DFT results

With DFT-r2SCAN, we obtain for BN (Fmm2) a V/N of 9.4 Å³ per atom. In experiments on BN (F-43m), the volume is 5.91 Å³/atom (diffraction).
Calculations on Mn$_3$Rb$_2$S$_4$ (Ibam) with DFT-PBE yield a V/N of 26.6 Å³ per atom.
Calculations on Co$_3$Hf$_2$Si (P6$_3$/mmc) with DFT-r2SCAN yield a V/N of 13.3 Å³ per atom.
Calculations on KHgAuC$_3$N$_3$ (C2/m) with DFT-PBEsol yield a V/N of 19.8 Å³ per atom.
With DFT-r2SCAN, we obtain for MnAcSi (I4$_1$md) a V/N of 25.4 Å³ per atom.
With r2SCAN+D4, we obtain for P$_5$N$_5$Cl$_{10}$ (P1) a V/N of 22.9 Å³ per atom. In experiments on P5N5Cl10 (Pnma), the volume is 22.48 Å³/atom (120 K, diffraction).
With DFT-PBE, we obtain for Ti$_5$Hg$_3$O$_{12}$ (P2) a V/N of 53.3 Å³ per atom.
Calculations on Ag$_2$K$_4$Te$_3$ (Cmcm) with DFT-r2SCAN yield a V/N of 42.0 Å³ per atom.
Calculations on ScAgSeS (R3m) with DFT-HSE06 yield a V/N of 22.5 Å³ per atom.
Calculations on BiLuO (P4/nmm) with DFT-HSE06 yield a V/N of 21.9 Å³ per atom.
With DFT-r2SCAN, we obtain for CdNaRbSe$_2$ (P3m1) a V/N of 30.0 Å³ per atom.
With DFT-r2SCAN, we obtain for PdHgRb$_2$F$_6$ (I4/m) a V/N of 17.9 Å³ per atom.
Calculations on TlFrGeBr$_6$ (F$\bar{4}$3m) with HSEsol yield a V/N of 32.2 Å³ per atom.
With DFT-r2SCAN, we obtain for NaGd(CN2)2 (R-3m) a V/N of 14.7 Å³ per atom.
Calculations on CoAgP$_2$Se$_6$ (P2/c) with r2SCAN+rVV10 yield a V/N of 22.3 Å³ per atom.
With r2SCAN+rVV10, we obtain for CuCo2ScO6 (R3) a V/N of 9.4 Å³ per atom.
With DFT-r2SCAN, we obtain for InAgAc$_2$ (P4/mmm) a V/N of 32.8 Å³ per atom.
Calculations on AlK$_2$H$_5$ (P4/mmm) with DFT-r2SCAN yield a V/N of 15.4 Å³ per atom.
Calculations on Ru$_2$Ni$_{21}$B$_6$ (Fm$\bar{3}$m) with DFT-PBEsol yield a V/N of 9.6 Å³ per atom.
Calculations on Ru$_4$CeB$_4$ (P4$_2$/n) with DFT-r2SCAN yield a V/N of 12.4 Å³ per atom.
With DFT-r2SCAN, we obtain for FeRb$_2$O$_4$ (Pnma) a V/N of 18.2 Å³ per atom.
Calculations on CsSbB$_2$O$_6$ (Cc) with r2SCAN+rVV10 yield a V/N of 13.3 Å³ per atom.
Calculations on NbFeBr$_6$ (P1) with r2SCAN+U yield a V/N of 30.9 Å³ per atom.
Calculations on MgLuLiSe$_3$ (R3m) with r2SCAN+rVV10 yield a V/N of 24.7 Å³ per atom.